First-principles data

Measurements on InN (P63mc) find a volume of 15.39 Å³/atom (diffraction). cubic InN was studied in WC, where its V/N equals 15.9 Å³/atom.
Within DFT (r2SCAN), K<sub>4</sub>IBrCl<sub>2</sub>F<sub>4</sub> in Amm2, orthorhombic ((001) in-plane biaxial strain of -4.5%) is found to have an elastic strain energy of 9.840 meV per atom and a ⟨σ<sub>∥</sub>⟩ (tension positive) of -1.508 GPa.
Within DFT (LDA), Cu<sub>2</sub>SnTe<sub>3</sub> in Imm2, orthorhombic (remark: without LO-TO splitting) is found to have a highest Γ-point phonon frequency of 193 cm-1.
Experiment gives CuInSe2 (I-42d) a highest zone-centre phonon of 212 cm⁻¹ (unpolarised far-infrared reflectivity). Within DFT (PBEsol), CuInSe<sub>2</sub> in P-4m2, tetragonal (remark: without LO-TO splitting) is found to have a highest Γ-point phonon frequency of 207 cm-1.
FrRuF<sub>6</sub> in R-3m, rhombohedral was studied in hybrid DFT (HSE06), where its V/N equals 20.4 Å³/atom.
Hf<sub>2</sub>PdN in R3m, rhombohedral was studied in PET-OMAD-S (machine-learned potential), where its formation enthalpy equals -1.24 eV atom⁻¹.
Within DFT (r2SCAN), TaNb3AsP3 in Pmm2 is found to have a lattice parameter along the a axis of 3.354 Å, a unit cell dimension b of 3.374 Å, a lattice constant c of 11.53 Å, a ρ<sub>calc</sub> of 7.989 g/cm^3 and an average distance from each atom to its closest neighbor of 2.545 Å.
Within r2SCAN-L, Ti<sub>4</sub>IrRh in P4/mmm, tetragonal is found to have a V/N of 15.4 Å³/atom.
orthorhombic Sb<sub>2</sub>Se<sub>3</sub> in Pnma, orthorhombic ((010) in-plane biaxial strain of -1%) was studied in SevenNet-0+D3(BJ) (machine-learned potential), where its elastic strain energy equals 0.637 meV per atom and its ⟨σ<sub>∥</sub>⟩ (tension positive) equals -0.401 GPa.
Within DFT (r2SCAN), ScAgTe<sub>2</sub> in P-3m1, trigonal is found to have a lattice parameter along the a axis of 4.214 Å, a lattice constant c of 6.900 Å, a ρ<sub>calc</sub> of 6.387 g/cm^3 and an average distance from each atom to its closest neighbor of 2.968 Å.
K<sub>3</sub>Ta<sub>2</sub>NbO<sub>9</sub> in Cmmm, orthorhombic was studied in DFT (r2SCAN) (remark: doubtful), where its m<sub>h</sub>* (harmonic average over directions) equals 1.476 m_0.
Within DFT (r2SCAN), AgAl<sub>2</sub>Se<sub>3</sub>I in Cm, monoclinic is found to have a formation enthalpy of -0.84 eV atom⁻¹.
CdCu<sub>2</sub>ZnO<sub>4</sub> in P-42m, tetragonal was studied in DFT (r2SCAN), where its total magnetic moment per atom equals 0.25 μB per atom.
B2CSe in I-42d (on the lattice of B2CS) was studied in DD-r2SCANH, where its calculated band gap equals 1.67 eV.
HfPdAgAl in F-43m was studied in PET-OMAD-S (machine-learned potential), where its bulk elastic modulus equals 141 GPa.
Within revTPSS, Pt<sub>7</sub>In in Fm-3m, cubic is found to have a V/N of 15.4 Å³/atom.
Within SevenNet-l3i5 (machine-learned potential), Y<sub>3</sub>GeSe<sub>2</sub> in C2/m, monoclinic is found to have a V/N of 24.9 Å³/atom.
Experiment gives CdS (P63mc) a thermal conductivity of 20 W/(m K) (300 K, approximate). zinc-blende CdS in F-43m was studied in DFT (PBEsol), where its average lattice thermal conductivity at 300 K equals 16.01 W/m·K and its orientation-averaged phonon thermal conductivity at 300 K for isotopically pure material equals 16.88 W/m·K.
Experimentally, unstrained TaNO (P21/c) has a band gap of 2.5 eV (approximate value). anatase-type TaNO ((001) in-plane biaxial strain of -0.75%) was studied in B3LYP, where its calculated band gap equals 2.60 eV.
Ta<sub>2</sub>NbHfN<sub>4</sub> in Pmm2, orthorhombic was studied in DFT (r2SCAN), where its ρ<sub>calc</sub> equals 12.95 g/cm^3, its average distance from each atom to its closest neighbor equals 2.222 Å, its lattice parameter along the a axis equals 2.971 Å, its unit cell dimension b equals 5.777 Å, its lattice constant c equals 5.152 Å and its mean bond length between the Hf site and its 6 nearest neighbours equals 2.275 Å.
Within DFT (r2SCAN), MoCo<sub>2</sub> in Cmcm, orthorhombic (under 15 GPa) is found to have a N(E) within ~0.2 eV of E<sub>F</sub> of 0.958 states/eV per atom.
Within DFT (PBEsol), CdZn<sub>3</sub>O<sub>4</sub> in R3m, rhombohedral is found to have a C<sub>44</sub> of 21.91 GPa, a ν<sub>H</sub> of 0.392, an aggregate compressional wave velocity V<sub>P</sub> of 5.297 km s⁻¹, a S-wave velocity of the polycrystalline material of 2.230 km s⁻¹ and a Debye temperature derived from elastic moduli of 321.6 K.
GeS<sub>2</sub> in Fdd2, orthorhombic (applied [001]–[010] shear of +1.5%) was studied in DFT (r2SCAN), where its static dielectric constant κ equals 6.2.
Within DFT (PBEsol), V<sub>3</sub>Mo in Cmcm, orthorhombic is found to have a N(E) within ~0.2 eV of E<sub>F</sub> of 1.307 states/eV per atom, a Voigt–Reuss–Hill shear modulus of 46.71 GPa, a polycrystalline Young's modulus (Hill) of 130.8 GPa, a ν<sub>H</sub> of 0.400, an aggregate compressional wave velocity V<sub>P</sub> of 6.046 km s⁻¹ and a S-wave velocity of the polycrystalline material of 2.470 km s⁻¹.
Within hybrid DFT (HSE06), In<sub>4</sub>AsP<sub>2</sub>Te in Cmmm, orthorhombic is found to have a calculated band gap of 0.00 eV.
Within DFT (r2SCAN), Ta<sub>2</sub>WNbC<sub>2</sub> in Pm, monoclinic is found to have a ρ<sub>calc</sub> of 13.59 g/cm^3, an average distance from each atom to its closest neighbor of 2.157 Å, a lattice parameter along the a axis of 4.862 Å, a unit cell dimension b of 3.102 Å, a lattice constant c of 5.370 Å and an interaxial angle β in the conventional cell of 90.19 °.
Within DFT (r2SCAN), wurtzite ZnO (applied [0001]–[1-100] shear of +2.25%) is found to have an average distance from each atom to its closest neighbor of 1.975 Å, a distance from zinc to the closest atom in its first coordination shell of 1.975 Å and a maximum first-shell bond length around zinc of 1.980 Å.
rhombohedral TlGeI₃ in R-3 (lattice fixed to that of TlSnI₃) was studied in HISS, where its calculated band gap equals 3.64 eV.
Experiment gives ZrN (Fm-3m) a plasma energy of 8.08 eV (film, Drude-Lorentz fit to a published dielectric function), a plasma energy of 7.35 eV (film, 295 K, Drude-Lorentz fit to published optical spectra) and a plasma energy of 7.66 eV (film, 295 K, Drude-Lorentz fit to published optical spectra). rock-salt ZrN in Fm-3m (-2.4% uniaxial strain along [001]) was studied in DFT (PBEsol), where its N(E) within ~0.2 eV of E<sub>F</sub> equals 0.318 states/eV per atom, its avg. Fermi velocity v<sub>F</sub> equals 10.37 10⁵ m/s, its Drude ħω_p (rms average over x, y and z) equals 9.009 eV, its unscreened plasma energy in the basal plane equals 8.931 eV, its Drude plasma energy ħω_p along the c axis equals 9.163 eV and its ρ × λ (directional average) equals 6.530 10⁻¹⁶ Ω m².
Within r2SCAN+D3(BJ), RbKSrCaSb<sub>2</sub> in Pmm2, orthorhombic is found to have a mean clamped-ion dielectric constant of 5.435 and a zero-frequency electronic refractive index (directional average) of 2.331.
YSi<sub>2</sub> in P6/mmm, hexagonal (+3.6% uniaxial deformation along [1-100], cell otherwise fixed) was studied in DFT (PBEsol), where its N(E) within ~0.2 eV of E<sub>F</sub> equals 0.570 states/eV per atom, its avg. Fermi velocity v<sub>F</sub> equals 6.752 10⁵ m/s and its axial stress under uniaxial loading (tensile positive) equals 3.511 GPa.
CaAgIn in I4/mmm, tetragonal (constrained to the CaMgIn lattice) was studied in DFT (PBEsol), where its phonon resistivity ρ<sub>ph</sub> perpendicular to c at T = 300 K equals 25.46 μΩ-cm, its phonon resistivity ρ<sub>ph</sub> parallel to c at T = 300 K equals 74.75 μΩ-cm, its λ<sub>ep</sub> equals 0.705 and its average distance an electron travels between collisions at 300 K equals 4.478 nm.